DFT results

Experiment gives AgO (C2/c) a volume of 13.33 Å³/atom (diffraction). According to r2SCAN, AgO (R-3) has a volume of 13.1 Å³/atom. At the r2SCAN level, tetragonal GaBe2CuSe4 (I-4) shows a volume of 19.3 Å³/atom. In the lab, SnPdZr (F-43m) shows a volume of 21.05 Å³/atom (diffraction). At the r2SCAN+rVV10 level, half-Heusler SnPdZr shows a volume of 21.2 Å³/atom. At the r2SCAN+rVV10 level, cubic Ga4SiS4 (Pa-3) shows a volume of 20.5 Å³/atom.